Computed values

| compound | symmetry | system | theory | remark | result | measured |
|---|---|---|---|---|---|---|
| NbW2S4 | C2/m | - | r²SCAN | - | ⟨d⟩ from the Nb site to its 6 NNs 2.521 Å | - |
| Ti2AgCuGa2 | No. 187 | under 12 GPa | GGA-PBEsol | without LO-TO splitting | top zone-centre optical mode 311 1/cm | - |
| GaAl2N2P | Cm | +2.4% biaxial strain in the (100) plane, other dimensions held | MS0 | - | calculated direct band gap 0.997 eV | - |
| PdSn2 | No. 225 | +1.5% [001] uniaxial strain | revTPSS | - | D(E) averaged from about 0.2 eV below to about 0.2 eV above EF 0.392 states/eV per atom; average band velocity magnitude at EF 9.538 10⁵ m/s; strain energy per atom 0.604 meV/atom; stress along the uniaxial loading direction (positive for tension) 0.805 GPa | - |
| Y2SiS | R-3m | - | PET-OMAD-S (machine-learned potential) | without LO-TO splitting | top zone-centre optical mode 331 1/cm | - |
| Hf5BN4 | No. 87 | - | AM05 | - | volume 11.7 A^3/atom | - |
| MnFeNi10 | No. 12 | - | r2SCAN+rVV10 | - | magnetic moment 1.14 μB per atom | - |
| Y2BiO2 | No. 139 | under biaxial strain of +2.4% in the (100) plane | r²SCAN | - | D(E) averaged from about 0.2 eV below to about 0.2 eV above EF 0.121 states/eV per atom; average in-plane stress (tensile positive) 2.538 GPa | - |
| CsRhSe2 | P-3m1 | - | r²SCAN | - | lowest Γ-point phonon frequency excluding acoustic modes (imaginary reported as negative) 54.90 1/cm; Tr(κL)/3 at 300 K 5.062 W/m·K; lattice contribution to the thermal conductivity normal to the c axis at 300 K 6.367 W/m·K; lattice thermal conductivity κL along c at 300 K 2.452 W/m·K; average lattice thermal conductivity of the isotopically pure crystal at 300 K 5.149 W/m·K | - |
| BaZrSe2 | P63/mmc | - | SevenNet-l3i5 (machine-learned potential) | - | bulk modulus B0 55 GPa | - |
| vacancy-ordered double perovskite rubidium hexachlorozirconate | No. 225 | - | GGA-PBEsol | - | calculated band gap Eg 3.54 eV | - |
| Ti2VZn | No. 123 | - | GGA-PBEsol | - | E_f -0.09 eV per atom | - |
| L12 Ni3Co | Pm-3m | +2.4% biaxial strain in the (001) plane | HSE06 | doubtful: the cells may be in different spin or electronic states, so their differences needn't come from the stated change | D(E) averaged from about 0.2 eV below to about 0.2 eV above EF 0.334 states/eV per atom; electron spin polarization in an energy window around EF -40.04 %; maximum atom-resolved spin moment 2.329 μ_B; strain energy per atom 45.70 meV/atom; average in-plane stress (tensile positive) -0.661 GPa | unstrained Ni3Co (alloy, Fm-3m): ordered moment 1.9 μB (for Co, neutron diffuse scattering) |
| calcium carbodiimide | No. 12 | - | TPSS | - | calculated band gap Eg 3.99 eV | - |
| C2BiO3 | No. 12 | - | evGW0@r2SCAN | - | calculated band gap Eg 4.37 eV | - |
| BaPtAlSn2 | Imm2 | - | r²SCAN | - | lowest Γ-point phonon frequency excluding acoustic modes (imaginary reported as negative) 33.85 1/cm | - |